Simulation summary

HSE gives a (101) thin film of AuTa (~12 Å thick ({111} of the parent cubic lattice), outermost Ta replaced by Zr) a calculated band gap of 0.00 eV.
optB88-vdW gives the (100) surface of Y3Cu2 [Cmmm] (8.9 Å film) a calculated band gap of 0.00 eV.
HSE gives a neutral Ca vacancy in CaCoGa4 [Pmma] (24 atoms per supercell) a density of states within about 0.4 eV of the Fermi level of 0.334 states/eV per atom.
HSE gives the GaNbO6Sr2 (100) surface [I4/m] (slab thickness = 5.5 Å) a calculated band gap of 4.71 eV. When bulk GaNbO6Sr2 (I4/m) is measured, the band gap is 3.8 eV (powder, diffuse reflectance).
GGA-PBEsol gives Ge at the Sn position in In2SnTe [I-42d] (1-in-8 replacement) a lattice constant a of 6.622 Å, a lattice constant c of 12.99 Å, a mean distance from the doped site to its 4 nearest neighbours of 2.646 Å and a change in volume per atom of -1.288 %.
HSE gives the AlB2N2P (100) surface [I-4m2] (slab thickness = 8.9 Å) a calculated smallest direct gap of 1.886 eV.
HISS predicts that the Ag2AsS4Tl (010) surface [I222] (slab thickness = 6.8 Å) (remark: doubtful: it includes the strain energy of another functional's geometry) has a surface energy of 0.15 J/m2.
HSE gives Rh5Sb4Sr2 [Fmmm] a density of states within about 0.4 eV of the Fermi level of 0.410 states/eV per atom.
HISS gives FeNbO6Sr2 [P2_1/c] (remark: not the ground state) a mean electron effective mass of 0.69 m_e.
HSE03 predicts that Cd at the Al position in Al2Hf6Pt [P-62m] (1-in-6 replacement) has a density of states within about 0.4 eV of the Fermi level of 0.736 states/eV per atom.
SevenNet-l3i5 (machine-learned potential) predicts that Ba4BrGeITe [P2/m] has a bulk modulus of 19 GPa.
r²SCAN gives Au at the Lu position in LuO4V [C2/c] (1-in-4 replacement) a substitution energy of 12.10 eV.
HSE12 gives the Ga3N2P (11-20) surface [P3m1] (slab thickness = 6.8 Å) (remark: doubtful: it includes the strain energy of another functional's geometry) a surface energy of 0.69 J/m2.
r²SCAN predicts that In substituting for Mg in Mg4LaY [F-43m] (1 in 32) has a lattice constant a of 8.659 Å, a mean distance from the doped site to its 6 nearest neighbours of 3.061 Å and a change in volume per atom of -0.360 %.
rMS-RPBEl gives Cu2GeSe3 [P31m] a density of states within about 0.4 eV of the Fermi level of 0.449 states/eV per atom.
LDA predicts that Cd4ZnTe5 [I-4] has a mean electron effective mass of 0.05 m_e.
HSE gives the Ag2BGaO4 (100) surface [I-4] (slab thickness = 4.8 Å) an ionization energy of 5.52 eV.
GGA-PBEsol predicts that Mo2N4VZr [P2/m] has a volume of 10.0 Å³/atom.
PBEsol+DMFT gives the CrHfN (100) surface [P4/nmm] (slab thickness = 4.6 Å) a largest lasting moment of a d shell in the paramagnet of 2.662 μB and a largest instantaneous moment of a d shell of 3.209 μB.
HSE predicts that the (001) surface of Co8Cu [I4/mmm] (3.5 Å film) (remark: doubtful: the cells may be in different spin or electronic states, so their differences needn't come from the stated change) has a density of states within about 0.2 eV of the Fermi level of 0.133 states/eV per atom, a spin polarisation near the Fermi level of 71.96 % and a largest spin moment on one atom of 2.230 μB.
LDA predicts that the (100) surface of CsAg3Se2 [C2/m] (15.2 Å film) has a calculated band gap of 0.00 eV.
SOGGA predicts that Ti at the Mn position in L12 MnPt3 [Pm-3m] (1-in-8 replacement) (remark: doubtful) has a density of states within about 0.4 eV of the Fermi level of 0.735 states/eV per atom.
GGA-PBEsol gives neutral antisite Sb on the Ga sublattice (site 6 of 6) in ordered Ga1.5Al0.5NSb [P1] (32-atom cell, chemical potentials of the pure elements) a formation energy of 1.80 eV.
TM predicts that Ba substituting for Sr in SrHg3 [P63/mmc] (16.7% Ba) has a density of states within about 0.4 eV of the Fermi level of 0.559 states/eV per atom.
PET-OMAD-S (machine-learned potential) predicts that Ag2AlPd2 [I4/mmm] has a bulk modulus of 139 GPa.
HSE gives the (11-20) surface of CsTlZn2Sb2 [P-3m1] (6.8 Å film) a calculated band gap of 0.93 eV.
r²SCAN gives Lu2MgNi9 [R3m] a calculated band gap of 0.00 eV.
GGA-PBEsol gives C substituting for N (site 4 of 8) in Cr2HfZrN4 [R3m] (4.17% C) a density of states within about 0.4 eV of the Fermi level of 0.375 states/eV per atom, a spin polarisation near the Fermi level of 2.53 %, a net spin moment of the cell of 25.02 μB and a largest spin moment on one atom of 2.027 μB.
HSE gives Ir at the Al position (4-fold site) in rhombohedral Al4C3 (1-in-36 replacement) a lattice constant a of 3.322 Å, a lattice constant c of 25.23 Å and a change in volume per atom of 0.595 %.
PET-OMat-S (machine-learned potential) predicts that CGe4SiSn2 [Pm] has a longitudinal speed of sound in a polycrystal of 4.506 km/s, a transverse speed of sound in a polycrystal of 2.539 km/s and an elastic Debye temperature of 296.7 K.
HISS gives Ir at the Co position (site 1 of 2) in Ca3Co2O6 [R-3c] (1-in-8 replacement) a calculated gap between filled and empty levels of 2.084 eV, a net spin moment of the cell of 12 μB and a largest spin moment on one atom of 3.164 μB.
GGA-PBEsol predicts that Ag substituting for Li in LiMnO2 [Fddd] (1 in 8) has a substitution energy of 4.74 eV.